| crystal | symmetry | lab value | functional | result |
|---|---|---|---|---|
| Ga2In2SeTe3 | Fmm2, No. 42 | - | PET-OMAD-S+D3(BJ) (machine-learned potential) | cell volume per atom 25.6 Å³ per atom |
| AlN | Fm-3m | AlN (F-43m): smallest direct gap 5.93 eV (film, spectroscopic ellipsometry) | PBE0+D3(BJ) | calculated minimum direct band gap 7.925 eV |